optB88-vdW gives TiCr2AlC2 (P63/mmc) a magnetic moment per atom of 0.2 μB per atom.
PET-OMAD-S (machine-learned potential) gives Ta2MoGa2 (P4/mbm) (remark: without LO-TO splitting) a maximum zone-center phonon frequency (no LO-TO splitting) of 311 cm^-1.
PBEsol+D3(BJ) predicts that silicon diselenide (SiSe2) (C2221) has a cell volume per atom of 26 Å^3/atom. Experiment gives SiSe2 (Ibam) a volume of 28.25 Å³/atom (diffraction).
r2SCAN predicts that NbW2AgAl5 (C2) (under biaxial strain of +0.5% in the (100) plane) has a cell volume per atom of 16 Å^3/atom.
SevenNet-0 (machine-learned potential) gives LiTiHf2O6 (I4/m) (remark: without LO-TO splitting) a maximum zone-center phonon frequency (no LO-TO splitting) of 988 cm^-1.
HSE06 gives LaAu2Li2 (I4/mmm) a cell volume per atom of 21 Å^3/atom.
SG4 gives ordered Au3In0.5Al0.5 (P4/mmm) a cell volume per atom of 17 Å^3/atom.
HSE06 predicts that BeCdSiO4 (I-4) has an electron effective mass m* of 0.43 m_e.
PET-OMat-S (machine-learned potential) predicts that Ga2AlP3 (C222) has a Debye temperature from elastic wave velocities of 452.6 K.
PBEsol+D3 gives CdClI (P-1) a cell volume per atom of 28 Å^3/atom.
HSE06+D3(BJ) gives C28H24N2O4S4 (P-1) (remark: doubtful: the cell isn't fully relaxed) a calculated minimum direct energy gap of 2.053 eV.
PET-OMAD-S (machine-learned potential) gives CuNi2AuIn2 (Cmmm) a cell volume per atom of 17 Å^3/atom.
RPA@PBEsol predicts that Co2NiSi2 (R3m) (remark: doubtful: it includes the strain energy of another functional's geometry) has an E_f of -0.3 eV/atom.
PBEsol gives SrZrSe3 (Pnma) (+0.5% uniaxial strain along [001]) (remark: doubtful: the gap is so narrow that the bands may be inverted) a harmonic mean of the directional hole effective masses of 0.528 m_e.
r2SCAN gives Ag2Cu3CoSn2 (Pm) (at 6 GPa) a longest Ag bond length in the first coordination shell of 3.059 Å and a volumetric change of -4.472 %.
PBEsol predicts that Rb2NiF5 (P4/mmm) (spins alternating (100) planes) has a magnetic moment per atom of 0.0 μB per atom.